{"formula": "SiTe2", "sg": "Ibam", "case": "(130) surface", "xc": "r2SCAN+rVV10", "surface energy [J/m²]": 0.2}
{"formula": "hexagonal Co3Si", "sg": "No. 194", "case": "NSP calculation", "xc": "DFT (r2SCAN)", "formation energy [eV per atom]": -0.1}
{"formula": "(001)-oriented orthorhombic MnFeGa surface", "sg": "No. 62", "xc": "DFT (r2SCAN)", "work function [eV]": 4.2}
{"formula": "hexagonal SrNiO3", "xc": "r2SCAN+U", "theoretical gap's slope with the logarithm of the volume [eV]": -0.18, "gap's slope with pressure [meV per GPa]": 1.7, "theoretical least direct gap's slope with the logarithm of the volume [eV]": 0.15}
{"formula": "CsCuO2", "sg": "Cmcm", "xc": "DFT (r2SCAN)", "magnetic moment [μB per atom]": 0.0}
{"formula": "cubic Nb3In2C", "sg": "No. 213", "xc": "DFT (r2SCAN)", "shear modulus [GPa]": 97, "Young's modulus [GPa]": 247}
{"formula": "orthorhombic Ba3Al2N4", "sg": "No. 52", "xc": "DFT (r2SCAN)", "formation energy [eV per atom]": -1.1}
{"formula": "Mn3Fe3Ga2", "sg": "Pmmm", "xc": "DFT (r2SCAN)", "formation energy [eV per atom]": -0.1}
{"formula": "(11-1)-oriented monoclinic Cd2Si2SbP3 surface", "sg": "No. 5", "xc": "DFT (r2SCAN)", "surface energy [J/m²]": 0.7}
{"formula": "rhombohedral Mg2SeS", "sg": "No. 166", "xc": "DFT (r2SCAN)", "density [g/cm³]": 3.48, "energy above competing phases [meV/atom]": 19, "cohesive energy [eV/atom]": 3.78}
{"formula": "MgVO3", "sg": "P-1", "xc": "DFT (r2SCAN)", "density [g/cm³]": 4.12, "energy above competing phases [meV/atom]": 23, "cohesive energy [eV/atom]": 5.77}
{"formula": "LiFeF3", "sg": "Cmc21", "xc": "DFT (r2SCAN)", "largest atomic moment [μB]": 3.38, "magnetisation [T]": 0.00, "lead of parallel spins over the best other order [meV per magnetic atom]": -18}
{"formula": "rhombohedral CaMgS2", "sg": "No. 166", "xc": "diffusion Monte Carlo on cohesion (with LDA's fixed nodes)", "cohesive energy by diffusion Monte Carlo [eV per atom]": 4.36}
{"formula": "orthorhombic LiSnVO4", "sg": "No. 74", "xc": "r2SCAN+U+rVV10", "volume [Å³ per atom]": 11}
{"formula": "double perovskite Ba2MgMoO6", "xc": "hybrid DFT (HSE06)", "theoretical least direct gap [eV]": 3.51, "measured": "band gap = 2.7 eV (powder, diffuse reflectance)"}
{"formula": "barringerite (Fe2P)", "xc": "r2SCAN+DMFT at 600 K with a fixed double counting, paramagnetic", "paramagnet's gap by DMFT [eV]": 0.0, "largest instantaneous local moment along one axis by DMFT [μB]": 1.90, "paramagnet's largest lasting local moment along one axis by DMFT [μB]": 0.87, "measured": "band gap = 0 eV (metallic, no gap)"}
{"formula": "trigonal PbMn2O6", "sg": "No. 162", "xc": "derived from the RPA on the spins' coupling (on r2SCAN+U's orbitals)", "lead of the best antiparallel order over parallel spins by the RPA [meV per magnetic atom]": 9}
{"formula": "tetragonal MgAl2S4", "sg": "No. 82", "xc": "r2SCAN+rVV10", "magnetic moment [μB per atom]": 0.0}
{"formula": "Heusler LiNi2Ge", "sg": "No. 225", "xc": "DFT (r2SCAN)", "density [g/cm³]": 7.38, "energy above competing phases [meV/atom]": 7, "cohesive energy [eV/atom]": 4.00, "states at Fermi level [per eV per atom]": 0.63}
{"formula": "SrAl2O4", "sg": "C2", "xc": "AFQMC on cohesion (with the RPA's size correction)", "cohesive energy by AFQMC [eV per atom]": 6.17, "share of the cohesive energy that comes from correlation [%]": 28}
{"formula": "orthorhombic CaPtIn2", "sg": "No. 63", "xc": "DFT (r2SCAN)", "density of Pt d states at the Fermi level [per eV per Pt atom]": 0.183}
{"formula": "tetragonal BaAl2Te4", "sg": "No. 125", "xc": "DFT (r2SCAN)", "density [g/cm³]": 4.62, "energy above competing phases [meV/atom]": -71, "cohesive energy [eV/atom]": 3.70}
{"formula": "CaAl2O4", "sg": "P21/m", "xc": "the RPA on the volume (on r2SCAN's orbitals)", "volume by the RPA [Å³ per atom]": 10.42, "measured": "CaAl2O4 (P21/c): volume = 12.76 Å³/atom (diffraction)"}
{"formula": "rhombohedral Sc3Ti5N8", "sg": "No. 166", "xc": "DFT (r2SCAN)", "formation energy [eV per atom]": -2.0}
{"formula": "rhombohedral Sb4Te2S", "sg": "No. 166", "xc": "hybrid DFT (HSE06)", "density [g/cm³]": 5.85, "energy above competing phases [meV/atom]": 21}
{"formula": "Y3Co4", "sg": "Immm", "xc": "DFT (r2SCAN)", "magnetic moment [μB per atom]": 0.0}
{"formula": "LiBF4", "sg": "P3121", "xc": "DFT (r2SCAN)", "shear modulus [GPa]": 6, "Young's modulus [GPa]": 16}
{"formula": "triclinic YSbS4", "sg": "No. 2", "xc": "r2SCAN+rVV10", "bulk modulus [GPa]": 21}
{"formula": "MgPtBi", "sg": "F-43m", "xc": "the RPA on a second structure type (on r2SCAN's orbitals)", "relative energy of the PbFCl-type form by the RPA [meV per atom]": 92}
{"formula": "(100)-oriented cubic CsK2Sb surface", "xc": "r2SCAN+rVV10", "surface energy [J/m²]": 0.4}
{"formula": "monoclinic BiScO4", "sg": "No. 13", "xc": "DFT (r2SCAN)", "density [g/cm³]": 6.97, "energy above competing phases [meV/atom]": 23, "cohesive energy [eV/atom]": 5.08}
{"formula": "Pt2HfSi", "sg": "Cmcm", "case": "(112) surface", "xc": "DFT (r2SCAN)", "work function [eV]": 4.7}